Calculated properties

Formula  Symmetry  Case  lab value  Method  Remark  Result
In2BAlAs4  P3m1, no. 156  -  -  PBE  -  D(E) averaged from about 0.2 eV below to about 0.2 eV above E_F 0.068 states/eV per atom
Pt4VSi3  Pm, no. 6  -  -  PBEsol  -  average volume per atom 15 Å3/atom
ordered Sn0.125Ge0.625Si0.25  R3m, no. 160  -  -  GFN1-xTB (tight binding)  -  average volume per atom 25 Å3/atom
ordered Ge0.25Si0.75  P3m1, no. 156  biaxially strained by +3% in the (0001) plane  -  PBEsol  -  average volume per atom 22 Å3/atom
Pb2Si3C3Sn2  P3m1, no. 156  -  -  PBEsol  -  D(E) averaged from about 0.2 eV below to about 0.2 eV above E_F 0.323 states/eV per atom
Ta2O5  Pmmn, no. 59  -  Ta2O5 (Pmmm): volume 12.73 Å³/atom (diffraction)  MACE-MPA-0 (machine-learned potential)  -  average volume per atom 14 Å3/atom
HfSSe  P3m1, no. 156  applied [0001]–[1-100] shear of +4.5%  -  PBE+D3(BJ)  -  strain energy 1.673 meV per atom; shear stress τ 0.485 GPa
WSeTe  -  2D form, biaxially strained in plane by +2.4%  -  r²SCAN  -  mean NN distance 2.625 Å; vertical distance between the top and bottom atoms 3.401 Å; shortest Se–X distance (X in the first shell) 2.574 Å; longest center-to-vertex distance in the Se coordination polyhedron 2.574 Å
FeBN2  P-6m2, no. 187  -  -  LDA  -  D(E) averaged from about 0.2 eV below to about 0.2 eV above E_F 0.452 states/eV per atom; Fermi velocity averaged over the Fermi surface 3.058 10⁵ m/s
Sr3HfTiO7  I4mm, no. 107  -  -  PBEsol  -  hole effective mass m_h* harmonically averaged over directions 1.380 m_0
NiAgCo2  P4/mmm, no. 123  -  -  EAM (force field)  -  average volume per atom 13 Å3/atom
HfZrNb2N4  P2/m, no. 10  biaxially strained by -1.6% in the (001) plane  -  PBEsol  -  a-axis length 5.350 Å; lattice constant b 3.100 Å; lattice parameter c 5.524 Å; crystal density 9.805 g/cm^3; mean NN distance 2.204 Å; shortest Hf–X distance (X in the first shell) 2.197 Å
Pt2Ge  P63/mmc, no. 194  -  -  PBEsol  doubtful  heat of formation -0.2 eV/atom
HfGe2SiO8  C2, no. 5  -  -  mBJ  -  average electron effective mass 0.85 m_0
MnFeCoNi5  Pmm2, no. 25  +3.6% biaxial (001) strain at constant perpendicular cell length  -  PBEsol  -  total magnetic moment per atom 1.3 Bohr magnetons per atom
ordered ZnS0.5Se0.5  R3m, no. 160  -  -  PBE+D3(BJ)  -  elastic tensor component C33 126.0 GPa; elastic tensor component C44 25.72 GPa
Pb2TiTaO6  P4/mmm, no. 123  -0.5% uniaxial deformation along [100]  -  TPSS  -  calculated VBM–CBM gap 0.0 eV
Ni6TaGeSi  P-6, no. 174  -  -  LDA  -  calculated VBM–CBM gap 0.0 eV
HfZr2Ti2N5  Immm, no. 71  biaxially strained by -1% in the (001) plane  -  PBEsol  -  a-axis length 3.089 Å; lattice constant b 4.381 Å; lattice parameter c 15.75 Å; crystal density 8.206 g/cm^3; mean NN distance 2.174 Å; shortest Hf–X distance (X in the first shell) 2.181 Å
Ta2Mo2Co11Ni  Amm2, no. 38  biaxially strained by -1.5% in the (001) plane  -  PBEsol  -  longest center-to-vertex distance in the Ta coordination polyhedron 2.549 Å; lattice strain perpendicular to the (001) planes 1.212 %
Os2B3C  Pmn21  -  -  LDA  -  calculated VBM–CBM gap 0.0 eV
NiSBr  Pmmn, no. 59  -  -  PBEsol  doubtful: it includes the strain energy of another functional's geometry  heat of formation -0.5 eV/atom
W3VS8  P-6m2, no. 187  -  -  PBE+D3(BJ)  -  average volume per atom 17 Å3/atom
La2Ti2O7  Cmc21  -  -  r²SCAN  -  average electron effective mass 1.56 m_0
CdSnSTe  R3m, no. 160  -  -  PBE  -  crystal density 4.999 g/cm^3; mean NN distance 2.714 Å; a-axis length 4.818 Å; lattice parameter c 19.37 Å; mean distance d_avg of the 4 nearest atoms from the Sn site 2.835 Å
B2NP  R3m, no. 160  -  -  HSE03  -  calculated VBM–CBM gap 0.7 eV
CuAu-ordered InGaSb2  P-4m2  -1% uniaxial strain along [110]  -  PBEsol  -  average strain perpendicular to the loading direction 0.354 %
Sc2InN3  Immm, no. 71  [010] axis strained by -3%, remaining dimensions unchanged  -  LDA  doubtful: it includes the strain energy of another functional's geometry  strain energy -11.98 meV per atom
TaS2  -  2D form  -  MS2  -  D(E) averaged from about 0.2 eV below to about 0.2 eV above E_F 0.743 states/eV per atom
YCoAs  P63/mmc, no. 194  -  -  PBE  -  a-axis length 4.012 Å; lattice parameter c 15.81 Å
Mo2N  I41/amd, no. 141  biaxially strained by +3.6% in the (001) plane  unstrained Mo2N (phase not stated): band gap 0 eV (a metal, no gap)  LDA  -  calculated VBM–CBM gap 0.0 eV
MgBr2  -  2D form  -  PW91  -  valence band maximum below the vacuum level 7.5 eV